First-principles data

| Formula | Symmetry | measured | Method | Volume [Å³/atom] |
|---|---|---|---|---|
| SnCdCu2Se3S | Cm | - | DFT (r2SCAN) | 23.7 |
| Ca2FeAlO5 | Ima2 | - | r2SCAN+U | 12.0 |
| hematophanite (Fe3Pb4O8Cl) | - | Fe3Pb4O8Cl (P4mm): volume = 14.70 Å³/atom (diffraction) | r2SCAN+U | 14.8 |
| Mo2VCrO6 | R3 | - | r2SCAN+U | 11.0 |
| barium diselenide | C2/c | volume = 33.10 Å³/atom (diffraction) | r2SCAN+rVV10 | 33.0 |
| Sn2FeMgO6 | P1 | - | r2SCAN+U | 11.5 |
| Sn2ZrO6 | P-31m | - | DFT (r2SCAN) | 12.2 |
| FeCu2Ba2F12 | P-1 | - | r2SCAN+U | 13.3 |